HSE06+D3(BJ) gives C38H22 (P21/c, no. 14) (1 GPa) a volume of 9.5 Å³ per atom. As measured, C38H22 (P21/c) at ambient pressure has a volume of 10.64 Å³/atom (173 K, diffraction).
PET-OMat-S (machine-learned potential) gives Ta2W2Cu (I4/mmm, no. 139) a shear modulus (Hill average) of 71.51 GPa, a Young's modulus (Hill average) of 193.8 GPa, an elastic constant C11 of 309.5 GPa, an elastic constant C12 of 195.2 GPa, an elastic constant C13 of 188.0 GPa and an elastic constant C33 of 260.6 GPa.
HSE06+D3 gives sulphur (C2/c, no. 15) a mean electron mass of 0.98 electron masses.
r2SCAN meta-GGA gives Mg2CdZn2Te5 (I-4m2, no. 119) an energy of formation of -0.75 eV per atom.
optB88-vdW gives Mn2Co4AlGe (R-3m, no. 166) (remark: doubtful: it includes the strain energy of another functional's geometry) an energy of formation of -0.30 eV per atom.
BEEF-vdW predicts that Ba2AgAu4Sb3 (P-4m2, no. 115) has a calculated band gap of 0.00 eV.
DFT (PBEsol) gives Ag2CdZrSSe3 (Amm2) an energy of formation of -0.53 eV per atom.
BEEF-vdW gives hexagonal Mn3Sn (P63/mmc, no. 194) a volume of 15.4 Å³ per atom. When it is measured, the volume is 15.77 Å³/atom (diffraction).
CHGNet 0.3.0 (machine-learned potential) predicts that Pd2Si5GeP4 (P1) (-4.5% uniaxial strain along [010], other dimensions held) has an energy relative to the unstrained cell of 13.70 meV/atom and a uniaxial stress, positive in tension of -5.667 GPa.
r2SCAN meta-GGA predicts that Cs3RhO4 (I4/mmm) has a volume of 22.7 Å³ per atom.
r2SCAN meta-GGA gives Ti5VC6 (C2/m) a mean distance from the Ti site to its 6 nearest neighbours of 2.156 Å.
DFT-LDA predicts that Hf3Fe (Pnma, no. 62) has a volume of 18.0 Å³ per atom.